{"compound": "C5H5Cl3GaN", "space_group": "No. 14", "method": "DD-RSH-CAM", "theoretical smallest direct gap [eV]": 6.975}
{"compound": "In3 Pd4", "space_group": "No. 148", "system": "+1.5% axial strain in the [1-100] direction", "method": "PET-OMAD-S (machine-learned potential)", "volume [Å³ per atom]": 16.8}
{"compound": "As4 Ba2 Cd1 Mg1", "space_group": "No. 119", "method": "r2SCAN meta-GGA", "density [g/cm³]": 5.446, "mean distance to the nearest neighbour [Å]": 2.948, "lattice constant a [Å]": 4.255, "lattice constant c [Å]": 23.95, "mean distance from the Cd site to its 8 nearest neighbours [Å]": 2.859}
{"compound": "K5AgO2Se", "space_group": "P4/mmm", "method": "DFT (PBEsol)", "remark": "doubtful", "hole mass (harmonic mean over directions) [m_e]": 2.036}
{"compound": "Al4 Fe1 Ni1 Ru2", "space_group": "No. 99", "method": "mTASK", "density of states within about 0.2 eV of the Fermi level [states/eV per atom]": 0.416, "spin polarisation near the Fermi level [%]": -24.04, "largest spin moment on one atom [μB]": 2.537}
{"compound": "niggliite (PtSn)", "method": "MACE-MPA-0 (machine-learned potential)", "shear modulus (Hill average) [GPa]": 38.09, "Young's modulus (Hill average) [GPa]": 103.6, "elastic constant C11 [GPa]": 156.6, "elastic constant C12 [GPa]": 110.5, "elastic constant C13 [GPa]": 81.61, "elastic constant C33 [GPa]": 255.5}
{"compound": "Mg1 S3 Si1", "space_group": "No. 15", "method": "MACE-MPA-0 (machine-learned potential)", "energy of formation [eV per atom]": -0.90}
{"compound": "O5 Se1 Sn1", "space_group": "No. 15", "method": "DFT (PBEsol)", "volume [Å³ per atom]": 14.4}
{"compound": "La2Pd3CuGa4", "space_group": "P-4m2", "method": "rMS-RPBEl", "remark": "doubtful: it includes the strain energy of another functional's geometry", "energy of formation [eV per atom]": -0.78}
{"compound": "scandium monotelluride", "space_group": "No. 194", "system": "+1% (0001) biaxial strain", "method": "DFT (PBEsol)", "volume [Å³ per atom]": 24.6, "measured": "unstrained ScTe (P63/mmc): volume 24.71 Å³/atom (293 K, diffraction)"}
{"compound": "Co1 Fe4 In2", "space_group": "No. 166", "method": "MACE-MPA-0 (machine-learned potential)", "lowest optical phonon at the zone centre (negative if imaginary) [cm⁻¹]": 95.82}
{"compound": "Cl1 Nd1 O4 Sb2", "space_group": "No. 123", "method": "sX-LDA", "largest spin moment on one atom [μB]": 2.681}
{"compound": "Na4 Np1 O5", "space_group": "No. 87", "method": "r2SCAN meta-GGA", "remark": "doubtful", "bulk modulus [GPa]": 56}
{"compound": "Ge1 Mg1 O6 Sc2", "space_group": "No. 187", "method": "HSE06 hybrid DFT", "theoretical band gap [eV]": 3.05}
{"compound": "Bi2 Cs2 S1 Sc2", "space_group": "No. 139", "method": "r2SCAN meta-GGA", "energy of formation [eV per atom]": -1.16}
{"compound": "Ge1 Li3 Mg4", "space_group": "No. 166", "system": "lattice fixed to that of Mg4Ag3Ge", "method": "r2SCAN meta-GGA", "density of states within about 0.2 eV of the Fermi level [states/eV per atom]": 0.301}
{"compound": "MoPt", "space_group": "Pmma", "system": "+1% uniaxial strain along [100]", "method": "PET-MAD-S 1.6 (machine-learned potential)", "energy relative to the unstrained cell [meV/atom]": 2.069, "uniaxial stress, positive in tension [GPa]": 4.373}
{"compound": "Mn2 Mo1 N1", "space_group": "No. 160", "system": "-2% (11-20) biaxial strain", "method": "r2SCAN meta-GGA", "net moment [μB per atom]": 0.98}
{"compound": "Co4 Ni1 Rh1 Ru2", "space_group": "No. 123", "method": "MACE-MPA-0 (machine-learned potential)", "bulk modulus [GPa]": 226}
{"compound": "Cd4S2SeTe", "space_group": "P3m1", "method": "HSE06+D3(BJ)", "theoretical band gap [eV]": 0.82}
{"compound": "Co1 Ge1 Ni1 Si1", "space_group": "No. 6", "system": "+1% (001) biaxial strain", "method": "r2SCAN meta-GGA", "density of states within about 0.2 eV of the Fermi level [states/eV per atom]": 0.310, "energy relative to the unstrained cell [meV/atom]": 2.330, "mean in-plane stress, positive in tension [GPa]": 3.071}
{"compound": "Hf2Ir2Co2ZnIn", "space_group": "P-4m2", "method": "DFT-LDA", "remark": "doubtful: it relaxed to a cell whose proportions differ from the given one's by over 8%", "density of states within about 0.2 eV of the Fermi level [states/eV per atom]": 0.346, "largest spin moment on one atom [μB]": 0.000}
{"compound": "S1 Se9 Sn3 Zr2", "space_group": "No. 156", "system": "-1.5% axial strain in the [11-20] direction", "method": "HSE06+D3", "lattice constant a [Å]": 3.776, "lattice constant c [Å]": 31.60, "density [g/cm³]": 5.503, "mean distance to the nearest neighbour [Å]": 2.664, "shortest distance from Zr to its first shell of neighbours [Å]": 2.675, "longest distance from Zr to its first shell of neighbours [Å]": 2.690}
{"compound": "hafnia", "space_group": "No. 29", "method": "mBJ", "mean electron mass [electron masses]": 2.40}